DFT results

C11H11FN2OS in P-1, no. 2 | r²SCAN+rVV10 shifted to the HSE06 gap | static refractive index n(0) 1.76 | electronic dielectric constant 3.09 | real refractive index (589 nm) 1.80 | birefringence in the long-wavelength limit 0.127 | birefringence Δn at 589 nm 0.141 | Abbe no. 24
MoO2 in R3m | r²SCAN+U+rVV10 | bulk elastic modulus 112 GPa
Na6CaBr8 in Fm-3m | HSE06 | computed Eg^dir 5.62 eV | computed band gap including spin-orbit coupling 5.44 eV | computed lowest direct bandgap including spin-orbit interaction 5.44 eV
Au2KCsTe2 in P-3m1, no. 164 | r²SCAN+rVV10 | reflectance at a wavelength of 450 nm 27 % | reflectance at a wavelength of 550 nm 23 % | reflectance at a wavelength of 633 nm 23 % | reflectance at a wavelength of 650 nm 23 %
CoFeN2 in R3m | r2SCAN | magnetic moment per atom 0.00 μB per atom
ordered Hf0.5Zr0.5Mo2 in F-43m, no. 216 | r2SCAN | Fermi-level density of states g(EF) in the presence of SOC 0.49 per eV per atom
Ni2In-type CaH2 in P63/mmc | r2SCAN | cell volume per atom 11.1 Å³ per atom [experiment: CaH2 (Pnma): volume = 12.25 Å³/atom (150 K, diffraction)]
Zn3Sc4Si in R-3m, no. 166 | r2SCAN | plasma energy ħω_p 2.98 eV | √⟨v_F²⟩ 3.05 ×10⁵ m/s | bulk resistivity × electron mean free path 19.3 ×10⁻¹⁶ Ω m² | smallest principal plasma frequency 2.98 eV | ħω_p (max) 2.99 eV | ρ × λ (best axis) 18.9 ×10⁻¹⁶ Ω m²
MnZnCdTe3 in Imm2, no. 44 | r²SCAN+rVV10 shifted to the HSE06 gap | static refractive index n(0) 2.66 | electronic dielectric constant 7.07 | real refractive index (589 nm) 2.97 | birefringence in the long-wavelength limit 0.017 | birefringence Δn at 589 nm 0.029 | energy at which direct absorption first reaches 1 per micrometre 2.34 eV
Bi4Au3MgBa2 in P-4m2, no. 115 | r²SCAN+rVV10 | barium electric field gradient (Vzz) 2.91 ×10²¹ V/m² | electric field gradient asymmetry η at the barium nucleus 0.07 | Ba quadrupolar coupling magnitude 16.6 MHz | highest ν_NQR(Ba) 8.32 MHz | magnesium electric field gradient (Vzz) -0.63 ×10²¹ V/m² | electric field gradient asymmetry η at the magnesium nucleus 0.00
InScZnSe3 in Cmcm, no. 63 | r²SCAN+rVV10 | first-neighbor distance r(Zn–Se) 2.41 Å | first-neighbor distance r(Sc–Se) 2.73 Å | first-neighbor distance r(In–Se) 3.26 Å
AlAuCuZr in P-6m2, no. 187 | r2SCAN | first-neighbor distance r(Cu–Al) 2.55 Å | first-neighbor distance r(Au–Al) 2.65 Å | first-neighbor distance r(Zr–Au) 2.79 Å